DFT results

compound	symmetry	system	theory	remark	result	expt.
Ga8Se5S3	P3m1	biaxial ε∥ = -1%, (0001) plane	HSE06@PBE	-	calculated smallest valence-to-conduction band gap at the same k-point 2.173 eV	-
Al4P3Bi	Amm2	-	PET-OMAD-S (machine-learned potential)	-	frequency of the lowest Γ-point optical mode (negative values denote imaginary frequencies) 40.90 cm^-1	-
LiFeNbO4	Imma	-	PET-OMat-S (machine-learned potential)	-	atomic volume 12.1 Å³ per atom	-
InAlP2	R3m	under uniaxial strain of +2.4% in the [11-20] direction	GFN1-xTB (tight binding)	-	energy relative to the unstrained structure 3.165 meV per atom; uniaxial stress (+ tensile, − compressive) 1.798 GPa	-
AlB2N3	Cm	-1% uniaxial strain along [001]	HSE06@PBE	-	calculated electronic band gap 4.07 eV	-
sulvanite copper niobium sulfide	P-43m	-	PBEsol	-	frequency of the lowest Γ-point optical mode (negative values denote imaginary frequencies) 91.88 cm^-1; orientationally averaged electronic relative permittivity εr,∞ 6.708; mean long-wavelength refractive index 2.590; birefringence Δn (ne − no) 0.000	-
In3AuSn	Cm	on the lattice of In3CuSn	PBE	-	calculated electronic band gap 0.00 eV	-
GaB3N2P2	Amm2	at 3 GPa	PBEsol	-	calculated electronic band gap 0.00 eV	-
Ni8Ge5Si3	Pm	-	PBE	-	shortest center-to-vertex distance in the Ge coordination polyhedron 2.346 Å; maximum first-shell bond length around germanium 2.822 Å	-
Si3Ge2Sn	Imm2	biaxial ε∥ = +2.4%, (001) plane	r2SCAN	-	atomic volume 23.8 Å³ per atom	-
CoAl2	P-3m1	at 8 GPa	LDA	-	DOS within ~0.2 eV of EF 0.649 states/eV per atom; maximum local spin moment 0.073 μ_B	-
Cu2NF	P-4m2	-	PBE	-	calculated electronic band gap 0.00 eV	-
NbReSi	P-62m	-	WC	-	calculated electronic band gap 0.00 eV	NbReSi (Ima2): band gap 0 eV (a metal, no gap)
MnHgSSe	P3m1	at 0.5 GPa	PBEsol	-	volumetric strain -0.845 %	-
BaSrGd4O8	Pmc21	-	PBE+U	-	atomic volume 16.1 Å³ per atom	-
SnGe3Si2N8	Pm	-	PBEsol	-	unit-cell parameter a 7.970 Å; b lattice parameter 3.072 Å; c lattice constant 8.073 Å; crystal density 4.868 g/cc; mean NN distance 1.799 Å; angle between the a and c axes of the conventional cell 119.4 degrees	-
L10 NiFe	P4/mmm	-	LDA	-	net magnetic moment μ 1.50 Bohr magnetons per atom	NiFe (alloy, Fm-3m): saturation moment per atom 1.64 μB (magnetic induction)
WNbTe4	P21/m	-	PBE+D3(BJ)	-	crystal density 8.808 g/cc; mean NN distance 2.767 Å; unit-cell parameter a 6.457 Å; b lattice parameter 3.489 Å; c lattice constant 13.21 Å; angle between the a and c axes of the conventional cell 94.11 degrees	-
γ-trigermanium tetranitride	Fd-3m	-	PBE	-	atomic volume 10.3 Å³ per atom	-
Ga3AlP3Sb	P3m1	biaxial ε∥ = -1.5%, (10-10) plane	PBEsol	-	atomic volume 21.8 Å³ per atom	-
ScGe2SbTe5	P3m1	+0.75% biaxial strain in the (0001) plane	PBE	-	electron effective mass m* 0.59 mₑ	-
Sn2HfGeP4	Cm	-	LDA+SOC	-	electron effective mass m* 0.57 mₑ	-
BiSbS3	R3m	same cell size and shape as BiSbSe3	B3PW91	-	calculated electronic band gap 1.37 eV	-
In2Al5PAs6	Cm	+1.8% shear strain between [100] and [010]	r2SCAN	doubtful	electron effective mass m* 0.34 mₑ	-
Cu2NiSn	Pmmn	+4.5% biaxial strain in the (001) plane	PBEsol	doubtful	maximum first-shell bond length around nickel 2.754 Å	-
CdMgSSe	P3m1	biaxial ε∥ = +0.5%, (11-20) plane	rSCAN	-	electron effective mass m* 0.19 mₑ	-
InAl5As2Sb4	P3m1	-	PBEsol	-	atomic volume 27.8 Å³ per atom	-
InBN2	P-6m2	-	PBE	-	atomic volume 11.9 Å³ per atom	-
GeSi5N8	Pm	biaxial ε∥ = -1.5%, (001) plane	PBEsol	-	maximum first-shell bond length around nitrogen 1.825 Å; out-of-plane strain ε⊥ for the (001) orientation 1.121 %	-
In2GaAlN4	P3m1	at 3 GPa	HSE06	-	calculated smallest valence-to-conduction band gap at the same k-point 1.583 eV	-
α-cristobalite silicon(IV) oxide	-	ε = -1.5% along [001], all other strain components zero	non-SCC DFTB (tight binding)	-	energy relative to the unstrained structure 0.361 meV per atom; uniaxial stress (+ tensile, − compressive) -0.564 GPa	-
Cd4P6ICl	C2	-	r2SCAN	-	hole effective mass mh* harmonically averaged over directions 0.530 mₑ	-